Calculated properties

Q: What does DFT-PBE give for CsFeCrO4 (P63)?
A: The volume is 18.8 Å³ per atom.

Q: What does DFT-r2SCAN give for Bi<sub>2</sub>MgLi<sub>3</sub> (I-42d, tetragonal)?
A: The total magnetic moment per atom is 0.00 μB/atom.

Q: What does RPBE give for Al<sub>2</sub>Tc (I4/mmm, tetragonal) (compare: structure)?
A: The volume V from the Hammer–Hansen–Nørskov functional (RPBE) is 14.81 Å³ per atom, the energy of formation E<sub>f</sub> at the RPBE level is -0.381 eV atom⁻¹ and the maximum local magnetic moment (RPBE) is 0.35 μ_B.

Task: estimate the the learned potential PET-OMATPES, at its own relaxed structure and not DFT's result for Co<sub>4</sub>FeHfGe<sub>2</sub> (R-3m, rhombohedral).
Answer: volume after relaxation with a machine-learning potential only 12.54 Å³ per atom, energy of formation from structural optimisation using only a machine-learning force field -0.298 eV atom⁻¹ and energy above the convex hull after relaxation with a machine-learned potential alone 69 meV/atom

Q: What does r2SCAN+U give for VCrF<sub>4</sub> (P2<sub>1</sub>/c, monoclinic)?
A: The enthalpy of formation is -2.83 eV atom⁻¹.

Task: estimate the r2SCAN+U result for CrFe<sub>3</sub>Zn<sub>2</sub>O<sub>8</sub> (R-3m, rhombohedral).
Answer: total magnetic moment per atom 0.86 μB/atom

Q: What does DFT-r2SCAN give for CuYbGe (P6<sub>3</sub>/mmc, hexagonal)?
A: The shear modulus is 40 GPa and the Young's modulus E is 101 GPa.

Q: What does r2SCAN+U give for LiMn(O2)(PO4) (P42/m)?
A: The largest local moment is 2.67 μ_B, the magnetization is 0.00 T and the ferromagnetic stabilization energy relative to the lowest competing magnetic order is -19 meV per magnetic atom.

Task: estimate the DFT-r2SCAN result for BeB<sub>2</sub>C<sub>2</sub> (Cc, monoclinic).
Answer: calculated E<sub>g</sub> (direct) 1.61 eV

Task: estimate the r2SCAN+rVV10 result for ZnIn2S4 (P-3m1).
Answer: total magnetic moment per atom 0.00 μB/atom

Task: estimate the r2SCANh result for HgAuCs (P4/nmm, tetragonal).
Answer: calculated E<sub>g</sub> (direct) 0.80 eV and density 8.22 g/cm3

Task: estimate the DFT-r2SCAN result for ScPtAs (P63mc).
Answer: density 9.77 g/cm3, energy relative to competing phases 94 meV/atom, cohesive energy 5.37 eV atom⁻¹ and total DOS at the Fermi energy 0.11 per eV per atom

Task: estimate the DFT-r2SCAN result for CoNi3Al3Si (P1).
Answer: enthalpy of formation -0.58 eV atom⁻¹

Task: estimate the DFT-r2SCAN result for Ni<sub>4</sub>Sr<sub>3</sub>Li<sub>3</sub>N<sub>4</sub> (Immm, orthorhombic).
Answer: volume 16.7 Å³ per atom

Q: What does r2SCAN fit to orders give for Mn<sub>2</sub>SrP<sub>2</sub> (I4/mmm, tetragonal) (transition: Néel)?
A: The paramagnetic Curie temperature θ<sub>p</sub> by total-energy mapping of magnetic orders is -2151 K, the magnon bandwidth from energy mapping is 241 meV and the spin-wave speed c from a spin model fitted to the energies of magnetic orderings is 63.0 km s⁻¹.

Q: What does DD-RSH-CAM with spin-orbit coupling give for Cd<sub>3</sub>LiKS<sub>4</sub> (R3m, rhombohedral)?
A: The calculated energy band gap is 3.21 eV.

In experiments on LaAsTe (Pnma), the volume is 28.05 Å³/atom (153 K, diffraction).
Q: What does r2SCAN+rVV10 give for LaAsTe (Pnma, orthorhombic)?
A: The volume is 28.7 Å³ per atom.

Task: estimate the DFT-HSE06 result for Cd<sub>2</sub>RaAs<sub>2</sub> (P6<sub>3</sub>/mmc, hexagonal).
Answer: calculated energy band gap 0.32 eV

Task: estimate the DFT-PBE result for BiAg<sub>2</sub>Ba<sub>2</sub>Sb (P-6m2, hexagonal).
Answer: enthalpy of formation -0.74 eV atom⁻¹

Task: estimate the DFT-r2SCAN result for Co<sub>6</sub>P (P4/mmm, tetragonal).
Answer: largest local moment 2.10 μ_B, magnetization 1.39 T, magnitude of the spin polarization at the Fermi level 66 % and ferromagnetic stabilization energy relative to the lowest competing magnetic order 310.8 meV per magnetic atom

Task: estimate the DFT-PBE result for MnSnF6 (R-3).
Answer: total magnetic moment per atom 0.00 μB/atom

Task: estimate the r2SCAN+rVV10 result for LuSb3O8 (C2).
Answer: density 7.44 g/cm3, energy relative to competing phases 54 meV/atom and cohesive energy 5.05 eV atom⁻¹

Q: What does DFT-r2SCAN give for Ni<sub>2</sub>CuNaO<sub>6</sub> (C2/m, monoclinic)?
A: The volume is 12.6 Å³ per atom.

Task: estimate the r2SCAN+U result for ReTiBa<sub>2</sub>O<sub>6</sub> (Fm-3m, cubic).
Answer: density 7.73 g/cm3

Q: What does DFT-PBE give for ScTiGe (P4/nmm)?
A: The density is 4.90 g/cm3, the energy relative to competing phases is -22 meV/atom, the cohesive energy is 5.10 eV atom⁻¹ and the total DOS at the Fermi energy is 0.79 per eV per atom.

Q: What does DFT-r2SCAN give for YLuF<sub>6</sub> (P-3, trigonal)?
A: The enthalpy of formation is -4.42 eV atom⁻¹.

As measured, AlCaLiF6 (Li2ZrF6 type, P-31c) has a band gap of 12.65 eV.
Task: estimate the an optimally tuned hybrid result for AlCaLiF<sub>6</sub> (P312, trigonal).
Answer: calculated energy band gap 13.96 eV

Q: What does DFT-r2SCAN give for TcAsP<sub>3</sub> (P-1, triclinic)?
A: The energy released on O<sub>2</sub> uptake is 5.64 eV per molecule.

Task: estimate the DFT-HSE06 result for AlGaCdTe<sub>4</sub> (I-4, tetragonal).
Answer: calculated E<sub>g</sub> (direct) 2.12 eV

Q: What does DFT-r2SCAN give for FeO<sub>2</sub> (Pbca, orthorhombic)?
A: The enthalpy of formation is -1.22 eV atom⁻¹.

Q: What does r2SCAN+rVV10 give for BiMg (P-3m1, trigonal)?
A: The volume is 30.9 Å³ per atom.

Task: estimate the r2SCAN+U result for FeSbF6 (R-3).
Answer: enthalpy of formation -2.47 eV atom⁻¹